With DFT-PBEsol, we obtain for CuZr in Pm-3m an average volume per atom of 16.8 Å³/atom.

Calculations on C2N2Ti3V in Cm, No. 8 (under biaxial strain of -1.2% in the (001) plane) with PW91 yield an average volume per atom of 9.5 Å³/atom.

With DFT (r2SCAN), we obtain for InN in F-43m, No. 216 an average volume per atom of 15.6 Å³/atom. In experiments on InN (P63mc), the volume is 15.39 Å³/atom (diffraction).

With RPBE, we obtain for O4Zn3 in Fd-3m, No. 227 (under biaxial strain of -1.2% in the (111) plane) an average volume per atom of 11.4 Å³/atom.

With GFN1-xTB (tight binding), we obtain for GeSi3 in P-4m2, No. 115 an average volume per atom of 22.6 Å³/atom.

With DFT (r2SCAN), we obtain for AlAs3In2 in I-4m2, No. 119 an average volume per atom of 26.4 Å³/atom.

Calculations on C2HfO8Zr in I-4m2, No. 119 (6 GPa) with DFT-PBEsol yield an average volume per atom of 9.0 Å³/atom.

With PBE+D3(BJ), we obtain for ReS2Te2Ti in P-6m2, No. 187 an average volume per atom of 20.0 Å³/atom.

With PET-OMAD-S (machine-learned potential), we obtain for CSn3 in Pm, No. 6 an average volume per atom of 24.4 Å³/atom.

Calculations on Ga2Zr3 in P4/mbm, No. 127 (under biaxial strain of +0.75% in the (001) plane) with PET-OMAD-S (machine-learned potential) yield an average volume per atom of 19.5 Å³/atom. When unstrained Ga2Zr3 (P4/mbm) is measured, the volume is 19.94 Å³/atom (diffraction).

Calculations on CNb2 in P-3m1, No. 164 (under biaxial strain of +1.6% in the (0001) plane) with MACE-MPA-0 (machine-learned potential) yield an average volume per atom of 14.3 Å³/atom.

Calculations on hexagonal Gd2O3 in P-3m1, No. 164 with DFT-PBEsol yield an average volume per atom of 13.9 Å³/atom. In the lab, Gd2O3 (Ia-3) shows a volume of 15.70 Å³/atom (diffraction).

With DFT-PBEsol, we obtain for Au4InSn in R3, No. 146 an average volume per atom of 19.5 Å³/atom.

Calculations on Au2In in P63/mmc (at 10 GPa) with MACE-MPA-0 (machine-learned potential) yield an average volume per atom of 18.2 Å³/atom.

With DFT-PBEsol, we obtain for Cu3In2O6Sc in C2/m, No. 12 (uniaxial [010] strain of +1%) an average volume per atom of 13.4 Å³/atom.

With LAK, we obtain for SrBi2TiO6 in R32 an average volume per atom of 16.9 Å³/atom.

Calculations on GeHfSiV in Pmm2, No. 25 (10 GPa) with DFT-PBEsol yield an average volume per atom of 14.7 Å³/atom.

Calculations on Al10CoMo in R-3, No. 148 (under biaxial strain of +1.6% in the (0001) plane) with DFT-PBEsol yield an average volume per atom of 15.1 Å³/atom.

With PET-OMAD-S (machine-learned potential), we obtain for ZrTi5N6 in C2/m (+0.5% uniaxial strain along [100]) an average volume per atom of 9.8 Å³/atom.

With PET-OMat-S (machine-learned potential), we obtain for AgNi2Sb in R-3m, No. 166 (4.5 GPa) an average volume per atom of 14.8 Å³/atom.

With MACE-MPA-0 (machine-learned potential), we obtain for CoFe in Fd-3m, No. 227 an average volume per atom of 11.6 Å³/atom. When CoFe (Pm-3m) is measured, the volume is 11.66 Å³/atom (diffraction).

Calculations on ZrSiO4 in I41/amd (-0.75% biaxial strain in the (001) plane) with DFT-PBEsol yield an average volume per atom of 10.8 Å³/atom. Experiment gives unstrained ZrSiO4 (I41/amd) a volume of 10.91 Å³/atom (diffraction).

Calculations on OS3Ti2 in Amm2, No. 38 (uniaxial [010] strain of +1.6%) with PET-OMat-S (machine-learned potential) yield an average volume per atom of 17.2 Å³/atom.

Calculations on Al2CoNi in P4/mmm, No. 123 (under biaxial strain of -3.6% in the (110) plane) with DFT-PBEsol yield an average volume per atom of 11.4 Å³/atom.